Computed values

Task: estimate the PBEsol result for Mn$_{2}$Ge (space group P6$_{3}$/mmc, #194) (-1% [0001] uniaxial strain).
Answer: magnetization M 1.37 μB per atom

Q: What does r²SCAN give for CrNi12Sn3 (space group P4/mmm)?
A: The magnetization M is 0.10 μB per atom.

Q: What does LDA give for an atomically thin sheet of ferrous chloride?
A: The magnetization M is 1.33 μB per atom.

Task: estimate the PBEsol result for Sr$_{2}$VNbO$_{6}$ (space group C2/m, #12) (FM).
Answer: magnetization M 0.08 μB per atom

Q: What does r2SCAN-L give for TiAu$_{2}$In (space group P4/mmm, #123)?
A: The magnetization M is 0.23 μB per atom.

Q: What does PBEsol give for VPt$_{2}$Al$_{4}$ (space group R$\bar{3}$m, #166) (+2% [1$\bar{1}$00] uniaxial strain) (remark: not the ground state)?
A: The magnetization M is 0.00 μB per atom.

Task: estimate the PBEsol result for Fe$_{2}$Co$_{3}$Pd$_{4}$ (space group C2/m, #12).
Answer: magnetization M 1.38 μB per atom

Task: estimate the HSE06 result for Co6PdPt3Ni4 (space group P1).
Answer: magnetization M 1.24 μB per atom

Q: What does HSE06+D3(BJ) give for CuSnO$_{2}$ (space group C2/m, #12) (-4.5% biaxial strain parallel to (010))?
A: The magnetization M is 0.00 μB per atom.

Task: estimate the r²SCAN result for Pt$_{2}$PdNi$_{4}$ (space group C2/m, #12) (FM).
Answer: magnetization M 0.60 μB per atom

Q: What does PBEsol give for FrCrS$_{2}$ (space group R$\bar{3}$m, #166)?
A: The magnetization M is 0.75 μB per atom.

Task: estimate the r²SCAN result for Na2CuF4 (space group P21/c) (-1.2% biaxial strain in the (010) plane).
Answer: magnetization M 0.14 μB per atom

Q: What does rVV10 give for USb (space group P63/mmc) (started as wurtzite)?
A: The magnetization M is 1.47 μB per atom.

Q: What does PBEsol give for ferrous pyrophosphate (space group P2$_{1}$/c, #14)?
A: The magnetization M is 0.73 μB per atom.

Q: What does v2-sregTM give for CsEuTe$_{2}$ (space group P6$_{3}$/mmc, #194) (+2.4% [0001] uniaxial strain)?
A: The magnetization M is 1.52 μB per atom.

Q: What does HSE06 give for AlVO$_{3}$ (space group C2/m, #12) (magnetic configuration: parallel)?
A: The magnetization M is 0.40 μB per atom.

Q: What does HSE06 give for GdVO4 (space group I41/amd) (-0.8% uniaxial strain along [001])?
A: The magnetization M is 1.17 μB per atom.

Task: estimate the rev-vdW-DF2 result for Ta$_{2}$CrS$_{6}$ (space group P$\bar{3}$1m, #162).
Answer: magnetization M 0.22 μB per atom

Task: estimate the PBEsol result for CsKReBr$_{6}$ (space group F$\bar{4}$3m, #216) (remark: not the ground state).
Answer: magnetization M 0.33 μB per atom

Task: estimate the PBEsol result for Co$_{4}$Cu (space group I4/m, #87) (fixed Ir$_{4}$Cu cell).
Answer: magnetization M 1.45 μB per atom

Q: What does HISS give for Fe$_{2}$Te (space group Cmcm, #63) (fixed Ni$_{2}$Te cell)?
A: The magnetization M is 1.96 μB per atom.

Q: What does r²SCAN give for Fe$_{3}$Ge (space group Fm$\bar{3}$m, #225) (+2% biaxial strain parallel to (110))?
A: The magnetization M is 1.73 μB per atom.
Measurements on unstrained Fe3Ge (Fm-3m) find a saturation moment per atom of 1.323 μB (saturation magnetisation).

Q: What does WC give for Mn4NiGa5 (space group P4/mmm)?
A: The magnetization M is 0.99 μB per atom.

Task: estimate the LDA result for TiMnCo6 (space group P4/mmm) (+0.5% biaxial strain in the (001) plane).
Answer: magnetization M 0.03 μB per atom

Q: What does r2SCAN+D3(BJ) give for HfVPt$_{2}$S$_{8}$ (space group P2/m, #10)?
A: The magnetization M is 0.09 μB per atom.

Q: What does PBEsol give for Na$_{2}$MnF$_{6}$ (space group P$\bar{3}$1m, #162) (antiferromagnetic order between adjacent (10$\bar{1}$0) planes)?
A: The magnetization M is 0.00 μB per atom.

Task: estimate the HISS result for Heusler MnPd$_{2}$In (+3% biaxial strain parallel to (001)).
Answer: magnetization M 1.20 μB per atom

Task: estimate the HSE06 result for NpIr$_{2}$Si$_{2}$ (space group P4/nmm, #129) (remark: not the ground state).
Answer: magnetization M 0.79 μB per atom

Q: What does r²SCAN give for Ti$_{8}$Co$_{7}$Ir (space group I4/mmm, #139) (under 16 GPa pressure)?
A: The magnetization M is 0.44 μB per atom.

Q: What does HLE17 give for V$_{2}$Bi$_{5}$O$_{12}$ (space group C2/m, #12) (antiferromagnetic order between adjacent (110) planes)?
A: The magnetization M is 0.05 μB per atom.

Q: What does HSE06 give for double perovskite Sr$_{2}$CrNbO$_{6}$ (antiferromagnetic order between adjacent (001) planes)?
A: The magnetization M is 0.00 μB per atom.

Task: estimate the PBEsol+SOC result for Ni$_{3}$Co (space group P6$_{3}$/mmc, #194).
Answer: magnetization M 0.90 μB per atom
When Ni3Co (alloy, Fm-3m) is measured, the saturation moment per atom is 0.9625 μB (magnetic induction).